First-principles data

## PbCdSe2 (P4/nmm)
r2SCAN results
mean atomic volume: 26.5 Å^3/atom

## L12 FePd3
LDA results
mean atomic volume: 13.6 Å^3/atom

## NaPt3B (P6/mmm)
HSE06 results
mean atomic volume: 14.7 Å^3/atom
experiment: volume 14.67 Å³/atom (diffraction)

## ScIn2GaN4 (P3m1)
MS0 results
mean atomic volume: 14.4 Å^3/atom

## YAuSe2 (C2/m)
HSE06 results
mean atomic volume: 30.5 Å^3/atom

## ZnRu2B2 (P4/mbm)
HSE06 results
mean atomic volume: 10.2 Å^3/atom

## chalcopyrite CuGaTe2, +0.75% uniaxial strain along [001]
optB88-vdW results
mean atomic volume: 29.0 Å^3/atom

## Hg3ZnSe4 (I-42m)
r2SCAN results
mean atomic volume: 27.6 Å^3/atom

## CrNi4 (I4/m)
BEEF-vdW results
mean atomic volume: 11.0 Å^3/atom

## TiRh7 (Fm-3m), +2% biaxial strain in the (001) plane
PET-MAD-S 1.6 (machine-learned potential) results
mean atomic volume: 14.1 Å^3/atom

## Ba2CdAl2O6 (C2/m)
BEEF-vdW results
mean atomic volume: 16.5 Å^3/atom

## TiSn3Te8 (P2/m)
LDA results
mean atomic volume: 28.9 Å^3/atom